Computed values

SevenNet-l3i5 (machine-learned potential) predicts that Pb2AlTi5 [I4/mcm] has a cell volume per atom of 18.6 Å^3/atom.
SevenNet-0 (machine-learned potential) gives Rh3CeB [Pm-3m] a cell volume per atom of 15.3 Å^3/atom. When it is measured, the volume is 14.56 Å³/atom (diffraction).